Simulation summary

Task: estimate the MACE-MPA-0 (machine-learned potential) result for K$_{2}$Ca$_{2}$AsBi in #99 (lattice parameters set to K$_{2}$Ca$_{2}$AsSb values).
Answer: C44 9.62 GPa, Poisson's ratio ν$_{H}$ in the Hill approximation 0.293, aggregate compressional wave velocity V$_{P}$ 3.561 km s⁻¹, transverse acoustic velocity v$_{T}$ in polycrystalline form 1.928 km s⁻¹ and elastic Debye temperature θ$_{D}$ 194.8 K

Task: estimate the PET-OMat-S (machine-learned potential) result for Ba$_{2}$FeMoSe$_{6}$ in #87.
Answer: C44 7.59 GPa, Poisson's ratio ν$_{H}$ in the Hill approximation 0.327, aggregate compressional wave velocity V$_{P}$ 3.276 km s⁻¹, transverse acoustic velocity v$_{T}$ in polycrystalline form 1.660 km s⁻¹ and elastic Debye temperature θ$_{D}$ 187.0 K

Q: What does GGA-PBEsol give for B$_{4}$N$_{3}$P in #215?
A: The C44 is 306.0 GPa, the Poisson's ratio ν$_{H}$ in the Hill approximation is 0.147, the hardness (Vickers, empirical estimate) is 40.21 GPa, the aggregate compressional wave velocity V$_{P}$ is 13.93 km s⁻¹, the transverse acoustic velocity v$_{T}$ in polycrystalline form is 8.957 km s⁻¹ and the elastic Debye temperature θ$_{D}$ is 1512 K.

Q: What does PET-OMat-S (machine-learned potential) give for PbHgSSe in #123?
A: The C44 is 14.48 GPa, the Poisson's ratio ν$_{H}$ in the Hill approximation is 0.319, the aggregate compressional wave velocity V$_{P}$ is 3.015 km s⁻¹, the transverse acoustic velocity v$_{T}$ in polycrystalline form is 1.554 km s⁻¹ and the elastic Debye temperature θ$_{D}$ is 174.8 K.

Task: estimate the PET-OMat-S (machine-learned potential) result for NbMoN2 in P3m1.
Answer: C44 16.16 GPa

Task: estimate the MACE-MPA-0+D3(BJ) (machine-learned potential) result for Mg$_{3}$CdZn$_{2}$O$_{6}$ in #156.
Answer: C44 29.28 GPa, Poisson's ratio ν$_{H}$ in the Hill approximation 0.359, aggregate compressional wave velocity V$_{P}$ 6.113 km s⁻¹, transverse acoustic velocity v$_{T}$ in polycrystalline form 2.867 km s⁻¹ and elastic Debye temperature θ$_{D}$ 412.4 K

Task: estimate the PET-OMAD-S (machine-learned potential) result for ordered In$_{1.5}$Ga$_{0.5}$NAs in #115.
Answer: C44 34.89 GPa, Poisson's ratio ν$_{H}$ in the Hill approximation 0.344, hardness (Vickers, empirical estimate) 4.482 GPa, aggregate compressional wave velocity V$_{P}$ 4.507 km s⁻¹, transverse acoustic velocity v$_{T}$ in polycrystalline form 2.196 km s⁻¹ and elastic Debye temperature θ$_{D}$ 270.8 K

In experiments on Ag (Fm-3m), the C44 is 45.4 GPa (cubic, 298 K), the Poisson's ratio is 0.37 (fcc, annealed), the longitudinal speed of sound is 3.6 km/s (isotropic), the transverse speed of sound is 1610 m/s (298 K) and the Debye temperature is 225 K (fcc, bulk value).
Q: What does GGA-PBE give for Ag in #225?
A: The C44 is 41.44 GPa, the Poisson's ratio ν$_{H}$ in the Hill approximation is 0.363, the aggregate compressional wave velocity V$_{P}$ is 3.562 km s⁻¹, the transverse acoustic velocity v$_{T}$ in polycrystalline form is 1.652 km s⁻¹ and the elastic Debye temperature θ$_{D}$ is 212.1 K.

Task: estimate the SevenNet-l3i5 (machine-learned potential) result for In$_{2}$PF in #129.
Answer: C44 3.85 GPa

Q: What does PET-MAD-S 1.6 (machine-learned potential) give for RbLiAu2 in P4/mmm?
A: The C44 is 13.54 GPa and the Poisson's ratio ν$_{H}$ in the Hill approximation is 0.317.

Q: What does MACE-MPA-0 (machine-learned potential) give for YInN$_{2}$ in #156?
A: The C44 is 70.73 GPa, the Poisson's ratio ν$_{H}$ in the Hill approximation is 0.265, the aggregate compressional wave velocity V$_{P}$ is 6.111 km s⁻¹, the transverse acoustic velocity v$_{T}$ in polycrystalline form is 3.453 km s⁻¹ and the elastic Debye temperature θ$_{D}$ is 474.7 K.

Q: What does MACE-MPA-0 (machine-learned potential) give for Li2NbBiO6 in R3?
A: The C44 is 17.88 GPa, the Poisson's ratio ν$_{H}$ in the Hill approximation is 0.328, the aggregate compressional wave velocity V$_{P}$ is 4.554 km s⁻¹, the transverse acoustic velocity v$_{T}$ in polycrystalline form is 2.307 km s⁻¹ and the elastic Debye temperature θ$_{D}$ is 332.2 K.

Task: estimate the PET-OMAD-S+D3(BJ) (machine-learned potential) result for Ga$_{2}$PBr in #160.
Answer: C44 8.11 GPa and Poisson's ratio ν$_{H}$ in the Hill approximation 0.270

Q: What does SevenNet-0 (machine-learned potential) give for Sr$_{3}$MgSi$_{8}$ in #155 (remark: doubtful: it relaxed to a cell whose proportions differ from the given one's by over 8%)?
A: The C44 is 6.53 GPa, the Poisson's ratio ν$_{H}$ in the Hill approximation is 0.448, the aggregate compressional wave velocity V$_{P}$ is 4.551 km s⁻¹, the transverse acoustic velocity v$_{T}$ in polycrystalline form is 1.400 km s⁻¹ and the elastic Debye temperature θ$_{D}$ is 168.2 K.

Task: estimate the GGA-PBEsol result for VFeSb in F-43m.
Answer: C44 47.64 GPa, Poisson's ratio ν$_{H}$ in the Hill approximation 0.340, aggregate compressional wave velocity V$_{P}$ 5.710 km s⁻¹, transverse acoustic velocity v$_{T}$ in polycrystalline form 2.813 km s⁻¹ and elastic Debye temperature θ$_{D}$ 376.2 K

Q: What does PET-MAD-S 1.6 (machine-learned potential) give for Na$_{2}$Hf$_{3}$Cl$_{8}$ in #160?
A: The C44 is 10.03 GPa, the Poisson's ratio ν$_{H}$ in the Hill approximation is 0.286, the aggregate compressional wave velocity V$_{P}$ is 3.525 km s⁻¹, the transverse acoustic velocity v$_{T}$ in polycrystalline form is 1.928 km s⁻¹ and the elastic Debye temperature θ$_{D}$ is 224.3 K.

Task: estimate the MACE-MPA-0 (machine-learned potential) result for Pr$_{2}$MnN$_{2}$Cl$_{2}$ in #139.
Answer: C44 20.45 GPa, Poisson's ratio ν$_{H}$ in the Hill approximation 0.251, aggregate compressional wave velocity V$_{P}$ 4.320 km s⁻¹, transverse acoustic velocity v$_{T}$ in polycrystalline form 2.491 km s⁻¹ and elastic Debye temperature θ$_{D}$ 313.6 K

Q: What does PET-OMat-S (machine-learned potential) give for Mg3CdZn2Se6 in P3m1?
A: The C44 is 15.45 GPa, the Poisson's ratio ν$_{H}$ in the Hill approximation is 0.330, the aggregate compressional wave velocity V$_{P}$ is 4.147 km s⁻¹, the transverse acoustic velocity v$_{T}$ in polycrystalline form is 2.090 km s⁻¹ and the elastic Debye temperature θ$_{D}$ is 234.6 K.

Task: estimate the PET-OMat-S (machine-learned potential) result for Ba$_{2}$ScTaO$_{6}$ in #123.
Answer: C44 87.29 GPa, Poisson's ratio ν$_{H}$ in the Hill approximation 0.236, aggregate compressional wave velocity V$_{P}$ 6.179 km s⁻¹, transverse acoustic velocity v$_{T}$ in polycrystalline form 3.634 km s⁻¹ and elastic Debye temperature θ$_{D}$ 492.6 K

Task: estimate the PET-OMAD-S (machine-learned potential) result for SnSi$_{5}$ in #156.
Answer: C44 32.33 GPa, Poisson's ratio ν$_{H}$ in the Hill approximation 0.285, hardness (Vickers, empirical estimate) 5.731 GPa, aggregate compressional wave velocity V$_{P}$ 6.244 km s⁻¹, transverse acoustic velocity v$_{T}$ in polycrystalline form 3.424 km s⁻¹ and elastic Debye temperature θ$_{D}$ 404.6 K

Task: estimate the RPBE result for ordered Hg$_{0.5}$Zn$_{0.5}$S$_{0.75}$Se$_{0.25}$ in #156 (remark: doubtful).
Answer: C44 14.77 GPa, Poisson's ratio ν$_{H}$ in the Hill approximation 0.364, aggregate compressional wave velocity V$_{P}$ 3.504 km s⁻¹, transverse acoustic velocity v$_{T}$ in polycrystalline form 1.618 km s⁻¹ and elastic Debye temperature θ$_{D}$ 184.1 K

Task: estimate the PET-OMat-S (machine-learned potential) result for LaNiCoGe$_{2}$ in #119.
Answer: C44 63.97 GPa

Experiment gives InSb (F-43m) a Poisson's ratio of 0.298 (isotropic average of measured elastic constants), a longitudinal speed of sound of 3.59 km/s (293 K), a transverse speed of sound of 1.91 km/s (293 K) and a Debye temperature of 200 K (calorimetric, limit at 0 K). Experiment gives InSb (sphalerite, F-43m) a Vickers hardness of 2.2 GPa (50 g load).
Task: estimate the GGA-PBEsol result for wurtzite InSb (remark: doubtful).
Answer: C44 16.20 GPa, Poisson's ratio ν$_{H}$ in the Hill approximation 0.308, hardness (Vickers, empirical estimate) 2.853 GPa, aggregate compressional wave velocity V$_{P}$ 3.462 km s⁻¹, transverse acoustic velocity v$_{T}$ in polycrystalline form 1.825 km s⁻¹ and elastic Debye temperature θ$_{D}$ 186.4 K

Q: What does PET-OMat-S (machine-learned potential) give for Al8BGe5 in R-3m?
A: The C44 is 10.95 GPa, the Poisson's ratio ν$_{H}$ in the Hill approximation is 0.389, the aggregate compressional wave velocity V$_{P}$ is 4.889 km s⁻¹, the transverse acoustic velocity v$_{T}$ in polycrystalline form is 2.087 km s⁻¹ and the elastic Debye temperature θ$_{D}$ is 255.4 K.